{"formula": "V5P2N", "sg": "Pbam", "xc": "r2SCAN+DMFT at 600 K with a fixed double counting, paramagnetic", "gap in the paramagnetic DMFT spectral function [eV]": 0.0, "correlation-induced mass enhancement calculated with DMFT": 1.22, "linear specific-heat coefficient γ (DMFT, per f.u.) [mJ/(mol K²)]": 10.6, "maximum root-mean-square z component of the instantaneous local moment in DMFT [μB]": 1.81, "largest persistent on-site moment along one axis in the paramagnetic DMFT solution [μB]": 0.11}
{"formula": "BeFe2Si", "sg": "I4/mmm", "xc": "PBEsol+DMFT at 600 K with a fixed double counting, paramagnetic", "gap in the paramagnetic DMFT spectral function [eV]": 0.0, "correlation-induced mass enhancement calculated with DMFT": 1.60, "linear specific-heat coefficient γ (DMFT, per f.u.) [mJ/(mol K²)]": 17.2, "maximum root-mean-square z component of the instantaneous local moment in DMFT [μB]": 1.68, "largest persistent on-site moment along one axis in the paramagnetic DMFT solution [μB]": 0.45}
{"formula": "NiNbAs", "sg": "Pnma", "xc": "r2SCAN+DMFT at 600 K with a fixed double counting, paramagnetic", "gap in the paramagnetic DMFT spectral function [eV]": 0.0, "correlation-induced mass enhancement calculated with DMFT": 1.16, "linear specific-heat coefficient γ (DMFT, per f.u.) [mJ/(mol K²)]": 0.9, "maximum root-mean-square z component of the instantaneous local moment in DMFT [μB]": 1.70, "largest persistent on-site moment along one axis in the paramagnetic DMFT solution [μB]": 0.01}
{"formula": "NbTi4Te8", "sg": "Cm", "case": "double counting: fixed, bands: pbesol, kelvin: 600", "xc": "PBEsol+DMFT at 600 K with a fixed double counting, paramagnetic", "gap in the paramagnetic DMFT spectral function [eV]": 0.0, "correlation-induced mass enhancement calculated with DMFT": 1.34, "linear specific-heat coefficient γ (DMFT, per f.u.) [mJ/(mol K²)]": 26.1, "largest persistent on-site moment along one axis in the paramagnetic DMFT solution [μB]": 0.38, "maximum root-mean-square z component of the instantaneous local moment in DMFT [μB]": 1.80}
{"formula": "Ga3Co2Ti3", "sg": "P-62m", "xc": "PBEsol+DMFT at 600 K with a fixed double counting, paramagnetic", "gap in the paramagnetic DMFT spectral function [eV]": 0.0, "correlation-induced mass enhancement calculated with DMFT": 1.25, "linear specific-heat coefficient γ (DMFT, per f.u.) [mJ/(mol K²)]": 11.5, "maximum root-mean-square z component of the instantaneous local moment in DMFT [μB]": 1.61, "largest persistent on-site moment along one axis in the paramagnetic DMFT solution [μB]": 0.15}
{"formula": "Pd4Ca3P4", "sg": "Immm", "case": "double counting: fixed, bands: pbesol, kelvin: 600", "xc": "PBEsol+DMFT at 600 K with a fixed double counting, paramagnetic", "gap in the paramagnetic DMFT spectral function [eV]": 0.0, "correlation-induced mass enhancement calculated with DMFT": 1.03, "linear specific-heat coefficient γ (DMFT, per f.u.) [mJ/(mol K²)]": 11.8, "long-time local moment from DMFT [μB]": 0.03, "equal-time local moment from DMFT [μB]": 0.711}
{"formula": "NbTi2C3", "sg": "P-3m1", "case": "double counting: fixed, bands: pbesol, kelvin: 600", "xc": "PBEsol+DMFT at 600 K with a fixed double counting, paramagnetic", "gap in the paramagnetic DMFT spectral function [eV]": 0.0, "correlation-induced mass enhancement calculated with DMFT": 1.06, "linear specific-heat coefficient γ (DMFT, per f.u.) [mJ/(mol K²)]": 4.2, "long-time local moment from DMFT [μB]": 0.08, "equal-time local moment from DMFT [μB]": 1.644}
{"formula": "CoFeB", "sg": "Ima2", "case": "double counting: fixed, bands: r2scan, kelvin: 600", "xc": "r2SCAN+DMFT at 600 K with a fixed double counting, paramagnetic", "gap in the paramagnetic DMFT spectral function [eV]": 0.0, "largest persistent on-site moment along one axis in the paramagnetic DMFT solution [μB]": 1.17, "maximum root-mean-square z component of the instantaneous local moment in DMFT [μB]": 2.04}
{"formula": "Pt2MnTi", "sg": "P4/mmm", "case": "double counting: fixed, bands: r2scan, kelvin: 600", "xc": "r2SCAN+DMFT at 600 K with a fixed double counting, paramagnetic", "gap in the paramagnetic DMFT spectral function [eV]": 0.0, "largest persistent on-site moment along one axis in the paramagnetic DMFT solution [μB]": 3.80, "maximum root-mean-square z component of the instantaneous local moment in DMFT [μB]": 3.92}
{"formula": "α-CrSr2O4", "sg": "I4/mmm", "case": "double counting: following, bands: pbesol, kelvin: 600", "xc": "PBEsol+DMFT at 600 K, paramagnetic", "gap in the paramagnetic DMFT spectral function [eV]": 0.0, "largest persistent on-site moment along one axis in the paramagnetic DMFT solution [μB]": 1.90, "maximum root-mean-square z component of the instantaneous local moment in DMFT [μB]": 2.31, "experimental value": "CrSr2O4 (I4/mmm): band gap 0.3 eV (film, in-plane optical conductivity)"}
{"formula": "Al16Pd7Ti6", "sg": "Fm-3m", "xc": "PBEsol+DMFT at 600 K with a fixed double counting, paramagnetic", "gap in the paramagnetic DMFT spectral function [eV]": 0.0, "correlation-induced mass enhancement calculated with DMFT": 1.15, "linear specific-heat coefficient γ (DMFT, per f.u.) [mJ/(mol K²)]": 25.5, "equal-time local moment from DMFT [μB]": 1.663, "long-time local moment from DMFT [μB]": 0.12}
{"formula": "AlMn5", "sg": "P-3m1", "case": "double counting: fixed, bands: pbesol, kelvin: 600", "xc": "PBEsol+DMFT at 600 K with a fixed double counting, paramagnetic", "gap in the paramagnetic DMFT spectral function [eV]": 0.0, "largest persistent on-site moment along one axis in the paramagnetic DMFT solution [μB]": 3.33, "maximum root-mean-square z component of the instantaneous local moment in DMFT [μB]": 3.54}